In the lab, CsGeI3 (R3m) shows a band gap of 1.51 eV (20 K, band-edge photoluminescence peak). With HSE06 hybrid DFT, we obtain for rhombohedral CsGeI₃ (space group R3m) a calculated minimum direct energy gap of 1.46 eV.

Calculations on monoclinic K₃Nb₂AsSe₁₁ (space group Cc) with r2SCAN+D3 yield a formation enthalpy of -0.86 eV atom⁻¹.

With r2SCAN0, we obtain for Ag4V2O7 (space group Pbca) (on the r2SCAN structure) a calculated bandgap energy of 3.76 eV.

Calculations on half-Heusler LiZnP (on the r2SCAN structure) with B3LYP yield a calculated minimum direct energy gap of 2.88 eV.

Experiment gives ZrGeTe4 (Cmc21) an optical gap of 0.5 eV (roughly, an indirect gap, at room temperature, from a Tauc plot, on bulk flakes). With DFT (PBEsol), we obtain for orthorhombic ZrGeTe₄ (space group Cmc2₁) a calculated bandgap energy of 0.16 eV.

Experimentally, Ti2CS (P63/mmc) has a Debye temperature of 745 K (hexagonal 211 MAX phase, ceramic, 300 K, from elastic constants, ultrasonic time-of-flight). With B3LYP, we obtain for hexagonal Ti₂CS (space group P6₃/mmc) a TD of 739 K.

Calculations on hexagonal WB₄ (tungsten boride) (space group P6₃/mmc) with r2SCAN meta-GGA yield a unit-cell parameter a of 2.951 Å and a c of 10.953 Å.

In the lab, LaCu2 (P6/mmm) shows a volume of 20.76 Å³/atom (diffraction). With r2SCAN meta-GGA, we obtain for hexagonal LaCu₂ intermetallic (space group P6/mmm) a volume of 20.6 A^3/atom.

Calculations on monoclinic Sn₂P₂S₆ (space group Pc) with HSE06, corrected for spin-orbit coupling (remark: it relaxed far from the starting structure) yield a calculated bandgap energy of 2.89 eV.

When CuCrO2 (R-3m) is measured, the C11 is 242 GPa (experimental value quoted from Aktas et al.). With PBE+U, we obtain for rhombohedral CuCrO₂ (copper chromium oxide) (space group R-3m) a modulus of elasticity in shear (isotropic) of 59.1 GPa, an isotropic Young's modulus of 157 GPa, a ν (polycrystalline) of 0.331, a c11 of 230 GPa, a c12 of 70.2 GPa and a c13 of 113 GPa.

In the lab, Ca2MgSi2O7 (P-421m) shows an optical gap of 7.0 eV (roughly, between 10 K and room temperature, from the excitation spectra of Eu²⁺). With rVV10, we obtain for tetragonal Ca₂MgSi₂O₇ (space group P-42₁m) a calculated bandgap energy of 4.29 eV.

With HSE06 hybrid DFT, we obtain for monoclinic Ca₄GdO(BO₃)₃ (space group Cm) (remark: in its own antiferromagnetic order) a magnetic moment of 0.00 μB/atom.

As measured, Sb2Se3 (Pnma) has a refractive index of 4.05 (at 1550 nm, crystalline state, ellipsometry). With BLYP, we obtain for orthorhombic Sb₂Se₃ (remark: it relaxed far from the starting structure; of the electrons alone, at long wavelengths) a refractive index of 2.75 and a birefringence Δn of 1.75.

In the lab, ZnSb (Pbca) shows a longitudinal speed of sound of 3.91 km/s (at room temperature, from ultrasonic elastic constants), a transverse speed of sound of 2.245 km/s (300 K, Hill average of the ultrasonic elastic constants of Balazyuk et al.) and a Debye temperature of 248 K (orthorhombic ZnSb, single crystal, calorimetric, heat capacity). Calculations on orthorhombic ZnSb (space group Pbca) with optB86b-vdW yield a P-wave velocity of 3.78 km/s, a transverse speed of sound of 2.16 km/s and a TD of 244 K.

Calculations on ZnS2 (space group Pa-3) with vdW-DF2 yield a formation enthalpy of -0.44 eV atom⁻¹.

Experimentally, MgTe (P63mc) has a volume of 33.00 Å³/atom (diffraction). Calculations on wurtzite MgTe (space group P6₃mc) with PET-MAD (a learned potential that was trained on r2SCAN), at its own relaxed structure and not DFT's yield a volume of 33.8 A^3/atom.

With AM05, we obtain for δ′-LiAl3 (space group Pm-3m) a volume of 15.9 A^3/atom.

Measurements on NaGe3P3 (Pmc21) find a band gap of 2.06 eV (powder, diffuse reflectance). Calculations on NaGe3P3 (space group Pmc21) with r2SCANh yield a calculated bandgap energy of 1.89 eV.

With rev-vdW-DF2, we obtain for trigonal CsTa₃O₆(SeO₃)₂ (space group P-3m1) a formation enthalpy of -2.25 eV atom⁻¹.

In experiments on Eu (bcc, Im-3m), the bulk modulus is 8.3 GPa (300 K). Calculations on Eu (space group Im-3m) with HSE06 hybrid DFT yield a bulk modulus B of 12 GPa.

With r2SCAN+rVV10, we obtain for cubic spinel CdCr₂O₄ (remark: the highest polar mode's) a zone-center TO phonon frequency of 606 cm^-1.

Measurements on NiWO4 (P2/c) find a highest zone-centre phonon of 890 cm⁻¹ (wolframite, monoclinic P2/c, powder, Raman spectroscopy). With r2SCAN+D3, we obtain for NiWO4 (space group P2/c) (remark: without LO-TO splitting) a highest-frequency Γ mode without LO–TO splitting of 878 cm^-1.

Experimentally, FePS3 (C2/m) has a highest zone-centre phonon of 579 cm⁻¹ (single crystal, 295 K, Raman). Calculations on monoclinic FePS₃ (space group C2/m) with vdW-DF3-opt2 (remark: without LO-TO splitting) yield a highest-frequency Γ mode without LO–TO splitting of 506 cm^-1.

Calculations on CaNb2O6 (space group Pbcn) with r2SCAN+rVV10 yield an energy of cohesion of 6.82 eV atom⁻¹.

Calculations on eitelite Na₂Mg(CO₃)₂ with RPBE yield a calculated minimum direct energy gap of 4.53 eV.

Experimentally, CeB6 (Pm-3m) has a = 4.141 Å (cubic hexaboride). Calculations on cubic CeB₆ (cerium boride) (space group Pm-3m) with revPBE+D3 yield a unit-cell parameter a of 4.076 Å.

Calculations on orthorhombic CsTmZnTe₃ (cesium thulium zinc telluride) (space group Cmcm) with revPBE+D3 yield a formation enthalpy of -1.03 eV atom⁻¹.

Calculations on orthorhombic PbFeO(BO₃) (space group Pnma) with HSE06 hybrid DFT yield a formation enthalpy of -1.87 eV atom⁻¹.

In the lab, Tl2O (R-3m) shows a volume of 22.51 Å³/atom (diffraction). With optB86b-vdW, we obtain for rhombohedral Tl₂O (thallium oxide) (space group R-3m) a volume of 23.2 A^3/atom.

Measurements on U3Si (I4/mcm) find a volume of 19.77 Å³/atom (diffraction). With RPBE, we obtain for tetragonal U₃Si a volume of 19.6 A^3/atom.

With B3LYP, we obtain for monoclinic ZrS₃ (zirconium sulfide) (space group P2₁/m) (remark: it relaxed far from the starting structure; the highest of several in any direction) a zone-center LO phonon frequency of 536 cm^-1.

Measurements on PtPb (P63/mmc) find a formation enthalpy of -0.3596 eV/atom (high-temperature direct synthesis calorimetry). Calculations on PtPb (space group P63/mmc) with RPBE yield a formation enthalpy of -0.23 eV atom⁻¹.